At the DFT-r2SCAN level, HP-bismuth oxide (remark: without LO-TO splitting) shows a top optical phonon of 566 cm⁻¹.
Measurements on LaTaO4 (Cmc21) find a volume of 13.61 Å³/atom (diffraction). At the MACE-MPA-0 (machine-learned potential) level, LaTaO4 (lanthanum tantalate) (I41/a) shows a volume of 14.5 Å³ per atom.
At the DFT-r2SCAN level, Sr2CdPSb (Cmc21) shows an energy of formation of -1.06 eV per atom.
At the TM level, Mg2SSe (P-4m2) shows a calculated band gap of 0.78 eV.
According to DFT-r2SCAN, In2Al4N3Sb3 (P3m1) (remark: without LO-TO splitting) has a top optical phonon of 697 cm⁻¹.
According to DFT-r2SCAN, Ga5Al2SbAs6 (R3m) (+3% uniaxial strain along [11-20], other dimensions held) has an energy relative to the unstrained cell of 8.475 meV/atom and a uniaxial stress, positive in tension of 3.699 GPa.
At the EAM (force field) level, Ag3Pt5 (Amm2) shows a volume of 15.3 Å³ per atom.
At the DFT-HSE06 level, CsRbCa2As2 (P4mm) shows a calculated band gap of 1.97 eV.
According to DFT-HSE06, ordered Si0.5Ge0.25Sn0.25 (P3m1) (biaxially strained by -3% in the (10-10) plane) has a density of states within about 0.2 eV of the Fermi level of 0.082 states/eV per atom.
According to GFN1-xTB (tight binding), SnSi3CGe3 (R3m) has a volume of 20.8 Å³ per atom.
According to DFT-PBEsol, CdPbTeO6 (P312) (remark: doubtful) has a static permittivity of 14.1.
According to DFT-HSE06, BaSbO3 (P-1) (remark: doubtful) has a hole mass (harmonic mean over directions) of 0.602 m_e.